r2SCAN gives Sn7STe6 (space group R-3m) (lattice fixed to that of Pb7STe6) a calculated smallest valence-to-conduction band gap at the same k-point of 0.279 eV.
mTASK predicts that MgB2C2 (space group I4/mcm) has a calculated smallest valence-to-conduction band gap at the same k-point of 2.254 eV.
HSE06 predicts that CsRbLiInH6 (space group P3m1) has a calculated smallest valence-to-conduction band gap at the same k-point of 2.710 eV.
HSE06 predicts that BeAg2PbTe3Se (space group P1) (remark: doubtful) has a calculated smallest valence-to-conduction band gap at the same k-point of 0.501 eV.
PBEsol predicts that RbIF6 (space group R-3) (lattice fixed to that of CsIF6) has a calculated smallest valence-to-conduction band gap at the same k-point of 4.141 eV.
LDA gives the strontium bismuth oxide SrBi2O4 (space group R-3m) a calculated smallest valence-to-conduction band gap at the same k-point of 2.575 eV.
DSH predicts that InGa2P3 (space group Cmc21) (+2.4% biaxial strain in the (100) plane, other dimensions held) has a calculated smallest valence-to-conduction band gap at the same k-point of 1.833 eV.
HSE06 predicts that the barium bromide BaBr3 (space group P-1) has a calculated smallest valence-to-conduction band gap at the same k-point of 3.047 eV.
B1WC predicts that Cs3SO4H (space group P-43m) has a calculated smallest valence-to-conduction band gap at the same k-point of 4.222 eV.
DSH gives the rubidium indium bismuth iodide Rb2InBiI6 (space group R3) (external pressure of 2 GPa) a calculated smallest valence-to-conduction band gap at the same k-point of 1.350 eV.
HSEsol predicts that Al6P3As2Sb (space group Pmm2) (lattice fixed to that of Ga6P3As2Sb) has a calculated smallest valence-to-conduction band gap at the same k-point of 1.499 eV.
sX-LDA predicts that Be3Hg2ZnS6 (space group P3m1) (-2.4% biaxial strain in the (0001) plane) has a calculated smallest valence-to-conduction band gap at the same k-point of 0.608 eV, an elastic strain energy of 10.04 meV/atom and an average in-plane stress (tensile positive) of -3.575 GPa.
B1WC gives the gallium aluminum nitride Ga2AlN3 (space group P3m1) a calculated smallest valence-to-conduction band gap at the same k-point of 3.539 eV. In the lab, Ga2AlN3 (alloy, P63mc) shows a band gap of 4.09 eV (film, photoluminescence peak).
r2SCAN0 predicts that the scandium gallium nitride Sc3Ga2N5 (space group R-3m) has a calculated smallest valence-to-conduction band gap at the same k-point of 3.802 eV.
r2SCAN gives Bi2SO6 (space group Ccce) a calculated smallest valence-to-conduction band gap at the same k-point of 2.956 eV.
evGW0@r2SCAN gives the cesium calcium cadmium telluride Cs2CaCd2Te4 (space group C2/m) a calculated smallest valence-to-conduction band gap at the same k-point of 2.842 eV.
evGW0@r2SCAN predicts that BeZn4Se2Te3 (space group Cm) (external pressure of 2 GPa) has a calculated smallest valence-to-conduction band gap at the same k-point of 2.752 eV.
mBJ predicts that In2Ti2O7 (space group C2/m) (-2% biaxial strain in the (001) plane) has a calculated smallest valence-to-conduction band gap at the same k-point of 4.408 eV.
Hartree-Fock predicts that WMo3SSe7 (space group P3m1) (external pressure of 3 GPa) (remark: doubtful: the k-mesh, or the interpolation on it, may be too coarse) has a calculated smallest valence-to-conduction band gap at the same k-point of 3.953 eV.
mBJ gives the manganese rhenium gallium silicide MnRe3Ga4Si4 (space group I4mm) (+1.5% axial strain in the [110] direction) a calculated smallest valence-to-conduction band gap at the same k-point of 0.646 eV.
WC predicts that Cd2SnSe2S2 (space group Fmm2) has a calculated smallest valence-to-conduction band gap at the same k-point of 1.219 eV.
HSE06 predicts that the cesium lithium aluminum chloride Cs2LiAlCl6 (space group Fm-3m) (biaxially strained by +0.75% in the (111) plane) has a calculated smallest valence-to-conduction band gap at the same k-point of 5.310 eV, an elastic strain energy of 0.461 meV/atom and an average in-plane stress (tensile positive) of 0.368 GPa.
PBE0 predicts that B2NP (space group P-4m2) (external pressure of 2 GPa) has a calculated smallest valence-to-conduction band gap at the same k-point of 2.104 eV.
HSE06 gives MgCd2Zn2Se5 (space group R3m) (on the lattice of MgCd2Zn2S5) a calculated smallest valence-to-conduction band gap at the same k-point of 2.351 eV.
HSE06 gives tetragonal zircon BiVO4 (space group I41/amd) (+4.5% uniaxial strain along [001], other dimensions held) a calculated smallest valence-to-conduction band gap at the same k-point of 3.844 eV.
PBEsol predicts that the scandium indium gallium nitride ScInGaN3 (space group P3m1) (external pressure of 12 GPa) has a calculated smallest valence-to-conduction band gap at the same k-point of 1.949 eV.
HSE06 gives the magnesium mercury zinc telluride MgHg3ZnTe5 (space group R3m) a calculated smallest valence-to-conduction band gap at the same k-point of 0.538 eV.
mBJ predicts that ZnO (zinc oxide) (shear strain of +5.4% between the [1-100] and [11-20] directions) has a calculated smallest valence-to-conduction band gap at the same k-point of 2.552 eV. When unstrained ZnO (wurtzite, P63mc) is measured, the band gap is 3.37 eV (bulk).
HSE12s predicts that the mercury zinc selenide HgZnSe2 (space group R3m) has a calculated smallest valence-to-conduction band gap at the same k-point of 0.712 eV.
DSH gives Al2GaB2P5 (space group Cm) a calculated smallest valence-to-conduction band gap at the same k-point of 1.223 eV.
HSE06 gives MgZn4O5 (space group R-3m) a calculated smallest valence-to-conduction band gap at the same k-point of 3.245 eV. As measured, Zn0.8Mg0.2O (alloy, Fm-3m) has a smallest direct gap of 4.73 eV (film, abstract says band gap).
r2SCAN gives the lead bismuth niobium oxide Pb2BiNbO6 (space group C2/m) a calculated smallest valence-to-conduction band gap at the same k-point of 2.134 eV.